According to PW91, a (101) film of SrNi2As2 (about 8 Å thick (on the ordered crystal's own axes)) has a WF of 4.41 eV. At the DFT (PBE) level, the (100) surface plane of ordered Sn0.5Ge0.5 (No. 12) (film thickness 16.1 Å) shows a D(E) averaged from about 0.2 eV below to about 0.2 eV above EF of 0.449 states/eV per atom. At the rVV10 level, Al substituting for Ge (site 2 of 6) in Ge3Si (P3m1) (1 in 24) (remark: doubtful: it includes the strain energy of another functional's geometry) shows an energy of substitution of 0.15 eV. At the r2SCAN meta-GGA level, the (010) surface of SnSi5C2 (Cm) (3.6 Å film) (remark: doubtful: it includes the strain energy of another functional's geometry) shows a surface energy of 0.94 J/m². At the HSE06@PBE level, ordered In0.5Ga0.25Al0.25N (No. 6) shows a computed VBM–CBM gap of 1.81 eV. At the HSE06@PBE level, the (11-20) surface plane of ordered Sn0.25Si0.75C (No. 156) (film thickness 8.0 Å) shows a valence band maximum below the vacuum level of 5.45 eV. At the DFT-LDA level, a 2D form of gamma-GaSe (layer count 1) shows an electron affinity of 4.20 eV. When GaSe (phase not stated) is measured, the electron affinity is 3.35 eV. At the DFT (PBEsol) level, Cr (Im-3m) shows a volume per atom of 11.2 A^3/atom. In the lab, it shows a volume of 11.99 Å³/atom (diffraction). At the HSE06@PBE level, the (110) surface plane of zinc-blende ZnS (film thickness 3.9 Å) shows a valence band maximum below the vacuum level of 6.95 eV. In the lab, it shows an ionisation energy of 7.5 eV ((110) face, photoemission). At the PBE+D3(BJ) level, a 2D form of SnCuO2 (No. 99) (layer count 1) (remark: doubtful) shows a D(E) averaged from about 0.2 eV below to about 0.2 eV above EF of 0.243 states/eV per atom. According to DFT (PBE), the (010) surface plane of NbW (No. 67) (film thickness 4.6 Å) has an average nearest-neighbor distance ⟨dNN⟩ of 2.675 Å, a separation of the film's two opposite outermost atomic planes of 2.282 Å and a min. internuclear distance of 2.555 Å. At the DFT (PBEsol) level, YInZn2Si2N6 (No. 1) shows an electron band mass of 0.27 mₑ.